DFT results

HSE gives KTlO2(11-20) in R-3m (3.4 Å thick film) a calculated band gap of 2.93 eV.
BEEF-vdW predicts that ZrTi3Mn2 in P4/mmm has a calculated band gap of 0.00 eV.
TPSS predicts that CsInBr3(010) in P-1 (22.5 Å thick film) has a calculated band gap of 2.93 eV.
optPBE-vdW gives Pt2NiAg(110) in P4/mmm (5.8 Å thick film) a calculated band gap of 0.00 eV.
GGA-PBEsol predicts that ErRu2Si2(100) in I4/mmm (4.1 Å thick film) has a calculated band gap of 0.00 eV.
HSE12s gives Zr2TiNb2N5(110) in I4mm (8.8 Å thick film) a calculated band gap of 0.00 eV.
r²SCAN predicts that NbNiSi2(100) in P4/nmm (8.9 Å thick film) has a calculated band gap of 0.00 eV.
r2SCAN+SOC gives Hf4CN3(10-10) in P-3m1 (13.6 Å thick film) a calculated band gap of 0.00 eV.
HSE gives BeCdSn2As4(100) in I-4 (11.6 Å thick film) a calculated band gap of 1.21 eV.
DFT-LDA gives Sr4IrAu(101) in P4/mmm (12.7 Å thick film) a calculated band gap of 0.00 eV.
HSE gives Ti3MoRh(001) in Cmcm (6.6 Å thick film) a calculated band gap of 0.00 eV.
PBEsol+DMFT gives Pt2Co4NiAl7 in Pm a calculated band gap of 0.00 eV.
HSE06+D3(BJ) gives a 2D sheet of GeBiTe3 in P-31m (layer count 3) a calculated band gap of 1.07 eV.
GGA-PBEsol predicts that AgCu(001) in Cmmm (9.6 Å thick film) has a calculated band gap of 0.00 eV.
r2SCAN+SOC gives Ag5Al3(100) in C2/m (13.9 Å thick film) a calculated band gap of 0.00 eV.
HSE gives a (10-10) surface slab of K2AlF6 (slab thickness of about 10 Å, indexed in the ordered cell, K atoms nearest the surface replaced with Rb) a calculated band gap of 0.00 eV.
HSE06+D3 predicts that MnS6F2 in C2/m (remark: not the ground state) has a calculated band gap of 2.53 eV.
HSE gives MgYPt2(110) in Fm-3m (4.7 Å thick film) a calculated band gap of 0.00 eV.
DFT-LDA gives a 2D sheet of VOBr2 in Immm (layer count 2) a calculated band gap of 0.00 eV.
r2SCAN+D3(BJ) predicts that Ca2CuO2Cl2(100) in I4/mmm (9.6 Å thick film) has a calculated band gap of 0.00 eV. In experiments on bulk Ca2CuO2Cl2 (I4/mmm), the optical gap is 2.04 eV (charge-transfer peak in steady-state reflectivity at room temperature).
HSEsol+SOC predicts that BaSrRhGe(11-20) in R3m (8.6 Å thick film) has a calculated band gap of 0.00 eV.
rVV10 gives a 2D sheet of ZrSnS2Te2 in Pm (layer count 3) a calculated band gap of 0.00 eV.
GGA-PBEsol predicts that a (100) surface slab of YMnSiN (thickness t ≈ 7 Å (ordered-cell indices)) has a calculated band gap of 0.00 eV.
HSE predicts that the (110) surface of AuSn4Sb in C2/c (11.4 Å film) has a calculated band gap of 0.00 eV.